First-principles data

[PET-MAD-S 1.6 (machine-learned potential)] lanthanum yttriate (#148), (11-20) biaxial strain, ε = -1.5%: cell volume per atom = 15.7 A^3/atom
[r2SCAN meta-GGA] NaSrHfNbO6 (F-43m): cell volume per atom = 13.1 A^3/atom
[DFT (PBEsol)] La2Ni3 (Cmce), +1% uniaxial strain along [001]: cell volume per atom = 18.4 A^3/atom [experimental value: unstrained La2Ni3 (Cmce): volume 19.68 Å³/atom (diffraction)]
[r2SCAN meta-GGA] Ni2PtTiSi4 (#6): cell volume per atom = 13.8 A^3/atom